First-principles data

- CoBiAsO5 (P-1), neutral O vacancy (site 1 of 5), 32-atom cell: PBEsol (remark: doubtful: the cell isn't fully relaxed) cell spin magnetic moment 12 Bohr magnetons, max. atomic spin moment ms 2.530 Bohr magnetons
- Al8C3N4 (R-3m), Ta_Al defect (next to 3 C), 1 in 24: r2SCAN average DOS within approximately ±0.4 eV of the Fermi level 0.110 states/eV per atom
- AlCoTi (P6_3/mmc): SevenNet-l3i5 (machine-learned potential) volume per atom 13 Å^3/atom
- SiSSe (C2/m), As_S defect, 6.25% As: r²SCAN+D3(BJ) calculated occupied-unoccupied gap 1.041 eV
- IrZn2Ge, (0001) film, about 8 Å thick (on the ordered crystal's own axes), with Cu for the outermost Zn: TASK average DOS within approximately ±0.2 eV of the Fermi level 0.425 states/eV per atom
- Ba3V2O8 (R-3m), Ti substituting for V, 1 in 4: LDA (remark: doubtful: it includes the strain energy of another functional's geometry) substitution energy E_sub 1.7 eV
- MgCaSb (I4/mmm): PET-OMat-S (machine-learned potential) volume per atom 27 Å^3/atom
- Zn2Cd3Se2Te3 (Cm), Hg_Cd defect (next to 4 Se), 1 in 9: PBEsol substitution energy E_sub 0.7 eV
- Ca2SnO4 (Pbam), Mo substituting for Ca, 1 in 8: PBEsol (remark: doubtful: the moment doesn't fit the electron count, so bands are partly filled on this k-mesh) cell spin magnetic moment 2.664 Bohr magnetons, max. atomic spin moment ms 1.625 Bohr magnetons
- Ti4InC2P (P-6m2), Sc substituting for Ti (site 2 of 2), 1 in 16: PBEsol average DOS within approximately ±0.4 eV of the Fermi level 0.517 states/eV per atom
- AgPS (Pnma), (100)-oriented surface, 5.9 Å film: HSE06 calculated direct band gap 0.946 eV
- CuAu-ordered InCuS2 (P-4m2): LDA formation energy per atom -0.6 eV/atom; vs experimental value: InCuS2 (I-42d): formation enthalpy -221.7 kJ/mol, or -0.5744 eV/atom
- W11V5 (P4/mmm), neutral W_V defect (site 2 of 3), 32-atom cell: r2SCAN average DOS within approximately ±0.4 eV of the Fermi level 0.450 states/eV per atom
- Pt3NiSe8 (R-3m): HISS average DOS within approximately ±0.4 eV of the Fermi level 0.071 states/eV per atom
- SnV2TaS8 (P2/m), Al_V defect (site 2 of 2), 1 in 4: LDA average DOS within approximately ±0.4 eV of the Fermi level 0.467 states/eV per atom, DOS spin polarization near EF 51.56 %, cell spin magnetic moment 3.267 Bohr magnetons, max. atomic spin moment ms 1.321 Bohr magnetons
- Y8CN3 (R-3m), neutral V_C defect, 48-atom cell, from the pure elements: PET-OMat-S (machine-learned potential) formation enthalpy 1.7 eV
- V11Pt (Immm): PBEsol θD^el 399.5 K
- HP3-SiS2, Fe_Si defect, 1 in 8: HSE06 a 5.651 Å, c-axis lattice parameter 8.578 Å, average distance from the dopant site to its 4 nearest neighbors 2.219 Å, change in cell volume per atom 1.004 %
- ZrHfH4S4 (C2/m): RPA@r²SCAN (remark: doubtful: the cell and its end members may not have kept one structure) enthalpy of mixing ΔH_mix from the C2/m end members HfH2S2 and ZrH2S2 -0.674 meV per atom
- Nb2Ta2Ti2C3 (C2/m), (001)-oriented surface, 21.7 Å film: PBEsol work function φ 4.5 eV
- MgS (P4_2/mnm), (001)-oriented surface, 10.2 Å film: HSE12 E_vac − E_VBM 7.0 eV
- rock-salt ScN (Fm-3m), neutral N vacancy, 32-atom cell: LAK average DOS within approximately ±0.4 eV of the Fermi level 0.100 states/eV per atom
- FeRu5Sc6 (C2/m): HSE06 average DOS within approximately ±0.4 eV of the Fermi level 0.457 states/eV per atom, DOS spin polarization near EF -10.08 %, max. atomic spin moment ms 3.164 Bohr magnetons
- PdSe2 (Pa-3), Hf_Pd defect, 1 in 8: TM (remark: doubtful: it includes the strain energy of another functional's geometry) substitution energy E_sub -1.5 eV
- CuAuBa2 (Fm-3m): PET-OMAD-S (machine-learned potential) bulk modulus B 32 GPa
- SrMg2O3 (Immm): PBEsol volume per atom 12 Å^3/atom
- MoTaN2 (P-3m1), (11-20)-oriented surface, 8.6 Å film: mBEEF average DOS within approximately ±0.2 eV of the Fermi level 0.450 states/eV per atom
- MoWS2Se2 (P2/m): HSE06+D3 mean interlayer spacing ⟨d⟩ 6.419 Å
- NaRuBi2O6 (R3): BLYP average DOS within approximately ±0.4 eV of the Fermi level 0.497 states/eV per atom
- Zn3Au2Rh (P4/mmm): AM05 calculated E_gap 0.0 eV
- Ga2SnO4 (Ama2), neutral V_Sn defect, 42-atom cell, from the pure elements: PBEsol formation enthalpy 3.6 eV
- Bi3In3SeS7 (Cm): PET-OMAD-S (machine-learned potential) polycrystalline transverse sound velocity 1.266 km/s, θD^el 143.0 K